RbTl2Sn2 (I4/mmm)
functional: r2SCAN+rVV10
calculated density: 7.32 g/cc
energy relative to competing phases: 15 meV/atom
E_coh per atom: 2.65 eV atom⁻¹
DOS(EF): 0.27 per eV per atom

ZnAlSbTe (Pmn21)
functional: r2SCANh
calculated smallest valence-to-conduction band separation at the same k-point: 2.34 eV
calculated fundamental gap including spin–orbit effects: 2.10 eV
calculated density: 4.91 g/cc
energy relative to competing phases: 11 meV/atom

Pb2SnO4 (P42/mbc)
functional: AMSET without the carriers' screening of phonons (r2SCAN's bands fitted to HSE06's, with spin-orbit coupling)
polar optical phonon (POP) fraction of intrinsic electron scattering at 900 K: 98 %
best-to-worst-axis S²σ ratio at 900 K from AMSET, at the electron concentration that maximizes the best-axis S²σ: 16.0
n-type PF_max at 900 K (AMSET, best axis): 10.0 μW/(cm K²)
n-type electrical conductivity from AMSET at a carrier density of 10¹⁹ cm⁻³ and T = 900 K: 8 S/cm
electron drift mobility μ computed using AMSET at a carrier density of 10¹⁹ cm⁻³ and 900 K: 5 cm² V⁻¹ s⁻¹

Sc5NCl8 (C2/m)
functional: r2SCAN meta-GGA
calculated density: 3.00 g/cc
energy relative to competing phases: 1 meV/atom
E_coh per atom: 4.76 eV atom⁻¹
DOS(EF): 0.28 per eV per atom

NaB3H8 (sodium octahydrotriborate) (Pmmn)
functional: r2SCAN+rVV10
volume per atom: 8 Å3/atom
experiment: NaB3H8 (Pmn21): volume = 8.70 Å³/atom (173 K, diffraction)

ZnAl2GeN4 (I-42m)
functional: strained cells' levels (r2SCAN, without spin-orbit coupling)
CBM deformation potential E_def: 6.0 eV

RuB4 (ruthenium tetraboride) (Pmmn)
functional: r2SCAN meta-GGA
√⟨v_F²⟩: 6.15 10⁵ m/s
intraband plasma frequency for a-axis polarisation: 3.53 eV
plasma frequency along the b axis: 1.77 eV
ωp,c: 1.91 eV

CsTe4Se2 (P1)
functional: r2SCAN+rVV10
a-axis lattice thermal conductivity at 300 K (r2SCAN, phonon BTE): 0.28 W m⁻¹ K⁻¹
b-axis κl at T = 300 K obtained by solving the BTE with the r²SCAN functional: 0.20 W m⁻¹ K⁻¹
κph ∥ c (300 K, BTE, r2SCAN): 0.25 W m⁻¹ K⁻¹
phonon mean-free-path at a normalised accumulated thermal conductivity of 0.5 at 300 K (Peierls–Boltzmann equation, r²SCAN): 7.5 nm
Tr(κL)/3 of the isotopically pure material at 300 K (BTE, r2SCAN functional): 0.24 W m⁻¹ K⁻¹
four-phonon (4ph) share of scattering among the phonons responsible for heat transport at 300 K from the Peierls–Boltzmann equation in r2SCAN: 15.0 %

Ca3CoNb2O9 (P21/c)
functional: r2SCAN meta-GGA
largest atom-resolved magnetic moment: 2.57 μ_B
magnetization: 0.00 T
lowest energy among non-FM spin configurations, referenced to FM: -2 meV per magnetic atom

(10-10)-oriented Cu3Mg2SbO6 surface (R-3c)
functional: r2SCAN meta-GGA
E_surf: 1.2 J/m^2

Rb2LiTbCl6 (I4/m)
functional: r2SCAN meta-GGA
remark: 4f moments left out
magnetization M: 0.0 Bohr magnetons per atom

ZnBe3Se4 (I-42m)
functional: r2SCAN meta-GGA
magnetization M: 0.0 Bohr magnetons per atom

NaScSnO4 (Pmc21)
functional: r2SCAN meta-GGA
a-axis lattice thermal conductivity at 300 K (r2SCAN, phonon BTE): 12.20 W m⁻¹ K⁻¹
b-axis κl at T = 300 K obtained by solving the BTE with the r²SCAN functional: 4.14 W m⁻¹ K⁻¹
κph ∥ c (300 K, BTE, r2SCAN): 3.69 W m⁻¹ K⁻¹
phonon mean-free-path at a normalised accumulated thermal conductivity of 0.5 at 300 K (Peierls–Boltzmann equation, r²SCAN): 21.4 nm
Tr(κL)/3 of the isotopically pure material at 300 K (BTE, r2SCAN functional): 6.73 W m⁻¹ K⁻¹
four-phonon (4ph) share of scattering among the phonons responsible for heat transport at 300 K from the Peierls–Boltzmann equation in r2SCAN: 11.3 %

LiV4O10 (P1)
functional: harmonic phonons (r2SCAN+U, with PBEsol+U's Born charges)
lowest optical phonon frequency at Γ from r2SCAN+U (negative if imaginary): 95 cm-1
⟨ωph⟩ (r2SCAN+U): 411 cm-1
r2SCAN+U ZPE: 76.4 meV/atom
maximum phonon frequency ω_max calculated with r²SCAN+U: 1070 cm-1
r2SCAN+U mean force constant of O: 262 N/m
average phonon frequency of O (r2SCAN+U): 439 cm-1

Ti2VO5 (C2/c)
functional: r2SCAN+U
lowest optical phonon frequency: 154 cm-1

cesium silver antimony bromide double perovskite
functional: r2SCAN+rVV10
electron DOS mass: 0.71 m0
DOS effective mass md* for holes: 1.01 m0
minimum energy separation to the next conduction band for states near the CBM: 2.17 eV
smallest principal value of the conduction-band effective mass tensor: 0.28 m0
largest principal value of the conduction-band effective mass tensor: 0.28 m0
splitting between the spin-up and spin-down conduction band minima: 0.00 eV

Ga2SiTe (I-42d)
functional: r2SCAN meta-GGA
magnetization M: 0.0 Bohr magnetons per atom

CoTi2O2(PO4)2 (P21/c)
functional: Boltzmann equation in r2SCAN+U
remark: without scattering by spins
κ_lat anisotropy ratio (max/min) at 300 K from BTE calculations using r2SCAN with a Hubbard U correction: 1.32
smallest principal value of the lattice thermal conductivity tensor at 300 K from the Boltzmann transport equation with r²SCAN+U: 4.18 W m⁻¹ K⁻¹
directionally averaged κL at 300 K (BTE, r2SCAN+U): 4.74 W m⁻¹ K⁻¹
average lattice thermal conductivity at 300 K for a grain size of 20 nm (r2SCAN+U): 2.57 W m⁻¹ K⁻¹

Al2Se3 (aluminum selenide) (R-3m)
functional: HSE06+D3
calculated smallest valence-to-conduction band separation at the same k-point: 1.80 eV
calculated density: 4.76 g/cc
energy relative to competing phases: 52 meV/atom
experiment: Al2Se3 (defect wurtzite, P63mc): density = 3.91 g/cm³; Al2Se3 (wurtzite, P63mc): band gap = 3.1 eV (298 K)

SbTeSe3 (P21/m), (001) surface
functional: r2SCAN+rVV10
remark: perhaps lowered by a distortion
E_surf: 0.2 J/m^2

US2O9 (P-1)
functional: r2SCAN+rVV10
magnetization M: 0.0 Bohr magnetons per atom

CsCuScS3 (Cmcm)
functional: r2SCAN+rVV10
volume per atom: 24 Å3/atom

CuGaTeS (Cc), gap: own, wavelength: 1000, thickness: 500
functional: r2SCAN with independent particles and HSEsol's gap, at 1000 nm
refractive index at 1000 nm (for photon energies below the direct gap): 3.034
birefringence at 1000 nm (if below the direct band gap): 0.013

MgSc2O4 (Fd-3m)
functional: DD-r2SCANH
calculated bandgap energy: 7.1 eV